We ran r²SCAN on Sr2ZnO3 (space group P-3m1) (remark: doubtful) and found that its harmonic mean of the directional hole effective masses is 1.193 m_0.
Measurements on VO2 (P42/mnm) find a volume of 9.77 Å³/atom (diffraction). When rutile VO2 (space group P42/mnm) is calculated with r²SCAN, the mean atomic volume is 9.8 Å^3/atom.
We ran HSE06 on orthorhombic MoAu5 (space group No. 65) (remark: not the ground state) and found that its magnetization M is 0.61 μ_B/atom.
When tetragonal Sr4Sb2Se (space group No. 139) is calculated with SevenNet-l3i5 (machine-learned potential), the mean atomic volume is 38.8 Å^3/atom.
We ran PET-OMat-S (machine-learned potential) on trigonal InScN2 (space group No. 164) and found that its polycrystalline shear modulus in the Voigt-Reuss-Hill approximation is 59.68 GPa, its E_VRH is 156.9 GPa, its elastic tensor component C11 is 210.5 GPa, its elastic tensor component C12 is 136.0 GPa, its elastic tensor component C13 is 93.74 GPa and its elastic tensor component C33 is 205.1 GPa.
We ran rev-vdW-DF2 on monoclinic TaSn2PtS8 (space group No. 10) (ε_biax = -0.5% in the (001) plane) and found that its mean atomic volume is 21.2 Å^3/atom.
When trigonal Ti3Al2Cu (space group No. 164) is calculated with MACE-MPA-0 (machine-learned potential), the ΔH_f is -0.22 eV/atom.
We ran PBEsol on cubic Au2Ga (space group No. 225) and found that its lowest zone-center optical phonon frequency (negative if imaginary) is 94.81 cm-1.